DFT results

## ZnAl2O4 spinel (space group Fd-3m), Sc substituting for Al, 1 in 16
r2SCAN results
unit-cell edge length a: 8.119 Å
mean distance between the dopant and its 6 nearest neighbours: 2.071 Å
volumetric strain based on volume per atom: 1.503 %

## In5Ga3Te2Se6 (space group Cm)
HSE06+D3 results
unit-cell edge length a: 17.34 Å
lattice parameter b: 4.009 Å
cell parameter along the c axis: 13.84 Å
density: 5.253 g/cm³
nearest-neighbor distance averaged over all atoms: 2.569 Å
conventional unit cell angle β: 96.62 degrees

## AgSO4 (space group P-1), substitutional Cl impurity at the S site, 1 out of 6
r2SCAN results
unit-cell edge length a: 4.753 Å
lattice parameter b: 4.765 Å
cell parameter along the c axis: 8.259 Å
mean distance between the dopant and its 4 nearest neighbours: 1.452 Å
volumetric strain based on volume per atom: 0.977 %

## SrGa2Se2Te2 (space group Cccm)
PBEsol results
unit-cell edge length a: 6.500 Å
lattice parameter b: 11.20 Å
cell parameter along the c axis: 11.26 Å

## BaSi4O9 (space group P-6c2), substitutional Re impurity at the Si site (4-fold site), 1 out of 8
HSE06 results
unit-cell edge length a: 6.479 Å
cell parameter along the c axis: 9.532 Å
mean distance between the dopant and its 4 nearest neighbours: 1.915 Å
volumetric strain based on volume per atom: 2.722 %

## vacancy-ordered double perovskite Rb2PdI6
r2SCAN results
unit-cell edge length a: 11.34 Å
lab value: a = 11.185 Å (diffraction)

## Hf2N2O (space group I4/mmm), As substituting for O, 1 in 5
r2SCAN results
unit-cell edge length a: 3.966 Å
cell parameter along the c axis: 11.22 Å
mean distance between the dopant and its 2 nearest neighbours: 2.479 Å
volumetric strain based on volume per atom: 2.972 %

## WMo3S4Se4 (space group Imm2), As substituting for S (next to 2 Mo and 1 W), 25% As
r2SCAN+rVV10 results
unit-cell edge length a: 3.258 Å
lattice parameter b: 25.56 Å
cell parameter along the c axis: 5.633 Å
mean distance between the dopant and its 3 nearest neighbours: 2.546 Å
volumetric strain based on volume per atom: 0.302 %

## intermetallic Au5Sn4 (space group I4/m)
PBEsol results
unit-cell edge length a: 10.21 Å
cell parameter along the c axis: 4.053 Å
density: 11.47 g/cm³
nearest-neighbor distance averaged over all atoms: 2.698 Å
shortest interatomic distance: 2.670 Å

## delta1-MoN, substitutional Na impurity at the Mo site, 1 out of 27
r2SCAN results
unit-cell edge length a: 2.865 Å
cell parameter along the c axis: 2.837 Å
mean distance between the dopant and its 6 nearest neighbours: 2.270 Å
volumetric strain based on volume per atom: 0.114 %

## InGaPSb (space group P-4m2), substitutional Ge impurity at the Sb site (next to 4 Ga), 1 out of 8
r2SCAN results
unit-cell edge length a: 4.202 Å
cell parameter along the c axis: 12.14 Å
mean distance between the dopant and its 4 nearest neighbours: 2.444 Å
volumetric strain based on volume per atom: -1.544 %

## magnesium carbide (Mg2C) (space group Fm-3m), substitutional Cl impurity at the C site, 1 out of 16
r2SCAN results
unit-cell edge length a: 5.477 Å
mean distance between the dopant and its 8 nearest neighbours: 2.648 Å
volumetric strain based on volume per atom: 3.040 %

## ZrGe2N4 (space group R3m), Sb substituting for Ge (3-fold site), 1 in 8
r2SCAN results
unit-cell edge length a: 6.063 Å
cell parameter along the c axis: 15.48 Å
mean distance between the dopant and its 3 nearest neighbours: 2.043 Å
volumetric strain based on volume per atom: 3.021 %

## hafnium germanide (HfGe2) (space group P6222)
r2SCAN results
unit-cell edge length a: 5.103 Å
cell parameter along the c axis: 7.015 Å
density: 10.20 g/cm³
nearest-neighbor distance averaged over all atoms: 2.757 Å
shortest interatomic distance: 2.751 Å

## Hf2Pt3Se5Te5 (space group P1)
r2SCAN+D3(BJ) results
unit-cell edge length a: 3.811 Å
lattice parameter b: 6.332 Å
cell parameter along the c axis: 16.22 Å

## BaSr3Sb2O (space group I4mm), substitutional F impurity at the O site, 1 out of 5
r2SCAN results
unit-cell edge length a: 5.029 Å
cell parameter along the c axis: 17.80 Å
mean distance between the dopant and its 5 nearest neighbours: 2.682 Å
volumetric strain based on volume per atom: 0.178 %